First-principles data

Formula & Space group & Case & Method & Remark & Result & lab value \\
\hline
vanadium platinum sulfide (VPt2S6) & P-3m1, #164 & iron replacing vanadium, 1 in 4 & PBEsol+DMFT & - & largest long-lived d-shell local moment in the paramagnetic state 1.973 Bohr magnetons; largest instantaneous d-electron local moment 2.381 Bohr magnetons & - \\
calcium zirconium lead oxide (Ca2ZrPbO6) & R3, #146 & - & hybrid DFT (HSE06) & - & directional harmonic mean hole mass ⟨1/m_h*⟩⁻¹ 2.292 m₀; modulus of rigidity (Hill average) 68.28 GPa; VRH Young's modulus 177.0 GPa; stiffness matrix element C11 261.4 GPa; stiffness matrix element C12 121.2 GPa; stiffness matrix element C13 93.09 GPa & - \\
AgCu2PS4 & Pmn21 & Fe substituting for Cu, 1 in 8 & DFT (r2SCAN) & - & total spin magnetic moment of the cell 3 Bohr magnetons; maximum atom-resolved spin moment 2.753 Bohr magnetons & - \\
zirconium tantalum nickel germanide (ZrTaNi2Ge4) & P4mm, #99 & - & HISS & - & calculated E_g 0.0 eV & - \\
magnesium zinc oxide (MgZn3O4) & P21/m, #11 & (010) facet, 6.0 Å film & r²SCAN+D3(BJ) & - & ionization potential 5.2 eV & - \\
InAl3As3Sb(11-20) surface & P3m1, #156 & 8.3 Å film & DFT (PBEsol) & - & surface formation energy 0.6 J/m2 & - \\
tantalum tungsten sulfide (TaWS4) & Pmmn, #59 & vanadium replacing tantalum, 1 in 4 & r²SCAN+D3(BJ) & - & substitutional energy 0.7 eV & - \\
Ti3W intermetallic & Cmcm, #63 & (001) facet, 6.6 Å film & DFT (r2SCAN) & - & mean nearest-neighbour distance 2.628 Å; film thickness (nucleus to nucleus) 4.309 Å; closest atom–atom distance 2.575 Å & - \\
pyrite-type lead dioxide(001) surface & Pa-3, #205 & 10.8 Å film & r²SCAN+rVV10 & - & surface formation energy 1.3 J/m2 & - \\
Mg2Rh3In intermetallic & P4/mmm, #123 & (110) facet, 8.9 Å film & DFT (PBEsol) & - & DOS within ~0.2 eV of E_F 0.665 states/eV per atom & - \\
Ta5Nb4 intermetallic & Fmmm, #69 & - & r²SCAN+D3(BJ) & - & DOS within ~0.4 eV of E_F 1.270 states/eV per atom & - \\
AgCu2 intermetallic & P-3m1, #164 & (11-20) facet, 4.0 Å film & DFT-LDA & - & surface formation energy 1.9 J/m2 & - \\
Au4GeBi2 & P21/m & neutral Ge interstitial, 28-atom cell, from the pure elements & DFT (PBEsol) & - & E_form 0.4 eV & - \\
sodium silver indium telluride (NaAgIn2Te4) & I-4, #82 & neutral sodium-on-silver antisite defect, 32-atom cell & DFT (r2SCAN) & - & mean radial shift ⟨Δr⟩ of the defect's first neighbours (negative if inward) 0.153 Å; largest displacement of a host atom 0.160 Å & - \\
Ba3Zn2Sn4 & C2/m & - & DFT (PBEsol) & - & ΔE_f -0.6 eV atom⁻¹ & - \\
In4PAsSb2 & I-42m, #121 & neutral vacant antimony site, 32-atom cell & PBE0 & doubtful & calculated maximum gap around the Fermi energy 0.323 eV; calculated energy gap between occupied and unoccupied states 0.323 eV; total spin magnetic moment of the cell 1 Bohr magnetons & - \\
BTO (BaTiO3) & Amm2, #38 & neutral vacant oxygen site (next to 2 Ti), 30-atom cell, from the pure elements & DFT (PBEsol) & - & E_form 5.5 eV & - \\
BeAg2I4 & I-42m & (101) surface, 5.6 Å film & hybrid DFT (HSE06) & - & calculated E_g^dir 3.984 eV & - \\
Sc4AsSb3 & Cmmm, #65 & germanium replacing arsenic, 1 in 4 & DFT (PBEsol) & - & substitutional energy 1.4 eV & - \\
Ga8SeS7 & Cm, #8 & - & r²SCAN+D3(BJ) & - & ΔE_f -0.8 eV atom⁻¹ & - \\
calcium silver antimonide (CaAgSb) & Pnma, #62 & (010) facet, 6.8 Å film & DFT (PBEsol) & - & ionization potential 4.2 eV & - \\
Ir7Co intermetallic & Fm-3m, #225 & manganese replacing cobalt, 1 in 4 & hybrid DFT (HSE06) & - & substitutional energy -0.3 eV & - \\
chalcopyrite CuBSe2 & I-42d, #122 & phosphorus replacing copper, 1 in 8 & hybrid DFT (HSE06) & doubtful: it includes the strain energy of another functional's geometry & substitutional energy 3.6 eV & - \\
Hf6CoPd2 intermetallic & Amm2, #38 & - & PET-OMat-S (machine-learned potential) & without LO-TO splitting & maximum zone-center phonon frequency (no LO-TO splitting) 221 1/cm & - \\
germanium diiodide (GeI2) & R-3m, #166 & ultrathin sheet, 1 layer & DFT-LDA & - & directional harmonic mean hole mass ⟨1/m_h*⟩⁻¹ 0.818 m₀ & - \\
Mn2Pt9Sn intermetallic & P4/mmm, #123 & neutral vacant platinum site (site 4 of 4), 24-atom cell & DFT (r2SCAN) & - & mean radial shift ⟨Δr⟩ of the defect's first neighbours (negative if inward) -0.035 Å; largest displacement of a host atom 0.141 Å & - \\
eulytine (bismuth orthosilicate) & - & cobalt replacing silicon, 1 in 6 & DD-r²SCANH & doubtful & calculated maximum gap around the Fermi energy 3.373 eV & undoped Bi4Si3O12 (I-43d): optical gap 4.35 eV (single crystal, transmission cut-off wavelength) \\
Pd3Ni5Ge4 & Pm & - & DFT (r2SCAN) & - & cell length a 5.055 Å; b 3.669 Å; cell parameter along the c axis 8.435 Å & - \\
rhombohedral lanthanum gallate & R-3c, #167 & sodium replacing lanthanum, 1 in 6 & DFT (PBEsol) & doubtful: the moment doesn't fit the electron count, so bands are partly filled on this k-mesh & total spin magnetic moment of the cell 1.894 Bohr magnetons; maximum atom-resolved spin moment 0.218 Bohr magnetons & - \\
Ba2MgSO6(110) surface & Fm-3m, #225 & 5.5 Å film & HSE06@PBE & - & ionization potential 5.9 eV & - \\
CoPtNi2Si5 & P3m1 & Ge substituting for Si (site 5 of 5), 1 in 20 & hybrid DFT (HSE06) & - & DOS within ~0.4 eV of E_F 0.276 states/eV per atom & - \\
Hf3Ti3Ge2Si(10-10) surface & P-62m, #189 & 12.1 Å film & vdW-DF3-opt2 & - & DOS within ~0.2 eV of E_F 0.915 states/eV per atom & - \\